First-principles data

WReSe<sub>4</sub>, 2D slab by DFT-PBE → average distance from each atom to its closest neighbor 2.527 Å, thickness between the outermost atoms 3.605 Å, cell length a 3.247 Å, b lattice parameter 5.792 Å, mean bond length between the W site and its 6 nearest neighbours 2.570 Å
wurtzite copper monoiodide by PBE+D4 → shear modulus (VRH average) 14.68 GPa, Young's modulus E in the Hill approximation 39.64 GPa, stiffness matrix element C11 64.18 GPa, stiffness matrix element C12 38.95 GPa, stiffness matrix element C13 27.21 GPa
TiS2 (Fm-3m), at 4 GPa by GFN1-xTB (tight binding) → density of states at the Fermi energy 2.029 states/eV per atom, Fermi-surface average of v<sub>F</sub> 0.841 10⁵ m/s
dizinc stannate (Fd-3m, No. 227), constrained to the Cd<sub>2</sub>SnO<sub>4</sub> lattice by DFT (LDA) → theoretical bandgap 0.00 eV
CsCu<sub>2</sub>Cl<sub>3</sub> (Cmcm, No. 63) by DFT-PBE → theoretical lowest direct bandgap 1.926 eV; vs experimental value: CsCu2Cl3 (Cmcm): optical gap = 4.33 eV (film, 90 K, optical absorption)
PtNi<sub>3</sub>GeSi<sub>3</sub> (Pm, No. 6), -1.5% strain applied along the [100] axis by DFT (LDA) → theoretical bandgap 0.00 eV
Mn<sub>3</sub>FeSb<sub>4</sub> (P2/m, No. 10) by DFT-PBE → theoretical density 7.492 g/cm3, average distance from each atom to its closest neighbor 2.689 Å, cell length a 5.473 Å, b lattice parameter 4.094 Å, cell length c 7.001 Å, lattice parameter β (conventional cell) 90.07 deg
SnGe<sub>2</sub>SiO<sub>8</sub> (Cmm2, No. 35), +2% biaxial (001) strain at constant perpendicular cell length by HSE06@PBE → theoretical lowest direct bandgap 2.821 eV
WHfS<sub>3</sub>Se (P3m1, No. 156) by DFT-PBE (remark: doubtful: it includes the strain energy of another functional's geometry) → formation energy -0.99 eV per atom
defect chalcopyrite cadmium indium telluride, constrained to the CdGa<sub>2</sub>Te<sub>4</sub> lattice by PBEsol0 → theoretical lowest direct bandgap 2.078 eV; vs experimental value: unstrained CdIn2Te4 (I-4): smallest direct gap = 1.25 eV (293 K, unpolarized, optical absorption)
Ag<sub>2</sub>ClBr (P3m1, No. 156) by optB88-vdW → V/N 29.3 Å3/atom
WSTe (P-6m2, No. 187) by SevenNet-0 (machine-learned potential) (remark: doubtful: it includes the strain energy of another functional's geometry) → formation energy -0.41 eV per atom
SrAl<sub>4</sub> (I4/mmm, No. 139), -0.8% (100) biaxial strain by DFT (r2SCAN) → min. optical phonon freq. at Γ (imag. as negative) 59.32 1/cm
PdPtTe<sub>2</sub> (R3m, No. 160) by rev-vdW-DF2 (remark: doubtful) → formation energy -0.24 eV per atom
osmium monosilicide (Pm-3m, No. 221) by DFT-PBEsol (remark: doubtful) → density of electronic states g(E) within roughly 0.2 eV on either side of the Fermi level 0.146 states/eV per atom
MgPt (P2<sub>1</sub>3, No. 198), -1% (001) biaxial strain by SevenNet-l3i5 (machine-learned potential) → strain energy per atom 0.909 meV atom⁻¹, direction-averaged in-plane stress σ<sub>ip</sub> (positive for tension) -0.857 GPa